Q: What does DFT-r2SCAN give for HfNb2Ta6C6 in Immm?
A: The electronic density of states near the Fermi level (within about 0.4 eV) is 0.412 states/eV per atom.

Q: What does mBEEF give for MgV2S4 in Fd-3m?
A: The electronic density of states near the Fermi level (within about 0.4 eV) is 0.609 states/eV per atom, the spin polarization around the Fermi energy is 99.99 % and the largest on-site spin moment is 2.007 μ_B.

Q: What does DFT (LDA) give for ZrTiVN4 in Cmc21?
A: The electronic density of states near the Fermi level (within about 0.4 eV) is 0.325 states/eV per atom.

Q: What does rev-vdW-DF2 give for Hf5S2Se6Te2 in P3m1 (+2.4% (0001) biaxial strain)?
A: The electronic density of states near the Fermi level (within about 0.4 eV) is 0.224 states/eV per atom, the strain energy is 10.51 meV per atom and the average in-plane stress (σ_xx + σ_yy)/2 (tensile > 0) is 2.806 GPa.

Task: estimate the HISS result for Ag13In3 in Amm2 (-1% strain applied along the [100] axis).
Answer: electronic density of states near the Fermi level (within about 0.4 eV) 0.250 states/eV per atom

Q: What does MVS give for Co6PtGe4 in P3m1?
A: The electronic density of states near the Fermi level (within about 0.4 eV) is 0.992 states/eV per atom, the spin polarization around the Fermi energy is -63.60 % and the largest on-site spin moment is 1.930 μ_B.

Task: estimate the DFT-PBEsol result for FeCu2 in Fmmm (+0.75% (001) biaxial strain) (remark: not the ground state).
Answer: electronic density of states near the Fermi level (within about 0.4 eV) 1.278 states/eV per atom, largest on-site spin moment 2.101 μ_B, strain energy 0.659 meV per atom and average in-plane stress (σ_xx + σ_yy)/2 (tensile > 0) 0.975 GPa

Q: What does DFT-PBEsol give for VRh in Pmma?
A: The electronic density of states near the Fermi level (within about 0.4 eV) is 1.116 states/eV per atom, the G_H is 96.29 GPa, the Hill Young's modulus E_H is 256.8 GPa, the ν_H is 0.334, the polycrystalline longitudinal sound velocity is 6.307 km/s and the transverse sound velocity v_t of the polycrystalline aggregate is 3.152 km/s.

Task: estimate the SCAN+rVV10 result for TaVTi2Se8 in P-1.
Answer: electronic density of states near the Fermi level (within about 0.4 eV) 0.405 states/eV per atom, spin polarization around the Fermi energy 55.46 % and largest on-site spin moment 1.737 μ_B

Q: What does DFT-PBEsol give for Ca8Ni3Pt in Pm (-1.6% strain applied along the [001] axis)?
A: The electronic density of states near the Fermi level (within about 0.4 eV) is 0.725 states/eV per atom, the strain energy is 0.922 meV per atom and the uniaxial stress (tension positive) is -0.622 GPa.

Task: estimate the DFT-r2SCAN result for Ti10TaNb in C2/m (+2.4% (001) biaxial strain).
Answer: electronic density of states near the Fermi level (within about 0.4 eV) 1.507 states/eV per atom, strain energy 2.871 meV per atom and average in-plane stress (σ_xx + σ_yy)/2 (tensile > 0) 1.306 GPa

Task: estimate the BEEF-vdW result for Ba4Pd4Li3CuZn4 in R3m.
Answer: electronic density of states near the Fermi level (within about 0.4 eV) 0.529 states/eV per atom

Task: estimate the HISS result for Cr5B3 in I4/mcm (-1.5% (001) biaxial strain).
Answer: electronic density of states near the Fermi level (within about 0.4 eV) 0.448 states/eV per atom, strain energy 8.723 meV per atom and average in-plane stress (σ_xx + σ_yy)/2 (tensile > 0) -11.01 GPa

Task: estimate the GAM result for Na2Fe2OSe2 in I4/mmm (AFM ↑↑↓↓).
Answer: electronic density of states near the Fermi level (within about 0.4 eV) 0.397 states/eV per atom, largest on-site spin moment 3.440 μ_B and ΔE vs. the FM-start solution -2.872 meV per Fe atom
In the lab, Na2Fe2OSe2 (I4/mmm) shows an ordered moment of 3 μB (powder, for Fe, 57Fe Mössbauer hyperfine field extrapolated to 0 K).

Q: What does r²SCAN+rVV10 give for Pd2As in Cmc21?
A: The electronic density of states near the Fermi level (within about 0.4 eV) is 0.361 states/eV per atom.

Q: What does DFT-PBEsol give for Ti3AlC2 in P63/mmc (-1% (11-20) biaxial strain)?
A: The electronic density of states near the Fermi level (within about 0.4 eV) is 0.317 states/eV per atom, the strain energy is 3.005 meV per atom and the average in-plane stress (σ_xx + σ_yy)/2 (tensile > 0) is -3.951 GPa.

Q: What does BLYP give for TiIrSi in Pnma?
A: The electronic density of states near the Fermi level (within about 0.4 eV) is 0.669 states/eV per atom.

Q: What does vdW-DF2 give for C3Ge12Si in R3m?
A: The electronic density of states near the Fermi level (within about 0.4 eV) is 0.085 states/eV per atom.

Q: What does HSE12s give for MnFe8Co3Pd4 in P4mm (remark: doubtful: it relaxed to a cell whose proportions differ from the given one's by over 8%)?
A: The electronic density of states near the Fermi level (within about 0.4 eV) is 0.306 states/eV per atom, the spin polarization around the Fermi energy is -21.91 % and the largest on-site spin moment is 4.264 μ_B.

Task: estimate the DFT-PBEsol result for Cd5Sn2S7 in C2/m (at 2 GPa).
Answer: electronic density of states near the Fermi level (within about 0.4 eV) 0.121 states/eV per atom

Task: estimate the DFT-HSE06 result for Cr3NbHf2N6 in P3m1 (at a pressure of 2.5 GPa).
Answer: electronic density of states near the Fermi level (within about 0.4 eV) 0.169 states/eV per atom, spin polarization around the Fermi energy -33.71 % and largest on-site spin moment 2.677 μ_B

Task: estimate the DFT-PBEsol result for Ni2Pd4Cu3In3 in P3m1 (at a pressure of 9 GPa) (remark: doubtful: the average over energy may be far from the value at the Fermi level itself, and can even change the other way).
Answer: electronic density of states near the Fermi level (within about 0.4 eV) 0.510 states/eV per atom

Task: estimate the DFT-PBEsol result for Zr4VGe3 in I4/mcm.
Answer: electronic density of states near the Fermi level (within about 0.4 eV) 0.724 states/eV per atom

Task: estimate the DFT-HSE06 result for LaCoGe in P4/nmm (spins alternating (001) planes).
Answer: electronic density of states near the Fermi level (within about 0.4 eV) 0.421 states/eV per atom and largest on-site spin moment 1.824 μ_B

Task: estimate the r²SCAN+D3(BJ) result for NbTe2 in P63/mmc.
Answer: electronic density of states near the Fermi level (within about 0.4 eV) 0.632 states/eV per atom

Task: estimate the r²SCAN+SOC result for Hf3Ta4TiSi4 in Amm2 (-2% biaxial strain in the (001) plane).
Answer: electronic density of states near the Fermi level (within about 0.4 eV) 0.506 states/eV per atom

Task: estimate the DFT-PBEsol result for Nb2WSi3C6 in P3m1 (+2% uniaxial strain along [1-100]).
Answer: electronic density of states near the Fermi level (within about 0.4 eV) 0.279 states/eV per atom, strain energy 4.072 meV per atom and uniaxial stress (tension positive) 5.598 GPa

Task: estimate the vdW-DF-cx result for YCo3 in R-3m (+0.8% uniaxial strain along [0001]).
Answer: electronic density of states near the Fermi level (within about 0.4 eV) 1.369 states/eV per atom, spin polarization around the Fermi energy -53.85 % and largest on-site spin moment 1.372 μ_B
Experimentally, unstrained YCo3 (R-3m) has an ordered moment of 0.4 μB (single crystal, for Co, polarised neutron diffraction).

Q: What does DFT-HSE06 give for Hf8Ir4As3P in Cm?
A: The electronic density of states near the Fermi level (within about 0.4 eV) is 0.388 states/eV per atom.

Q: What does DFT-PBEsol give for Y3GaSe2 in C2/c (remark: doubtful: it relaxed to a cell whose proportions differ from the given one's by over 8%)?
A: The electronic density of states near the Fermi level (within about 0.4 eV) is 0.347 states/eV per atom and the E − E(Immm ordering) is 9.518 meV per atom.

Q: What does rev-vdW-DF2 give for Ta2VSnSe8 in P3m1 (-1% uniaxial strain along [11-20])?
A: The electronic density of states near the Fermi level (within about 0.4 eV) is 0.521 states/eV per atom, the spin polarization around the Fermi energy is 26.48 %, the largest on-site spin moment is 1.219 μ_B, the strain energy is 0.822 meV per atom and the uniaxial stress (tension positive) is -1.101 GPa.

Q: What does rev-vdW-DF2 give for Zr2SnTiTe8 in C2/m (+3% biaxial strain in the (001) plane)?
A: The electronic density of states near the Fermi level (within about 0.4 eV) is 0.494 states/eV per atom and the average in-plane stress (σ_xx + σ_yy)/2 (tensile > 0) is 1.803 GPa.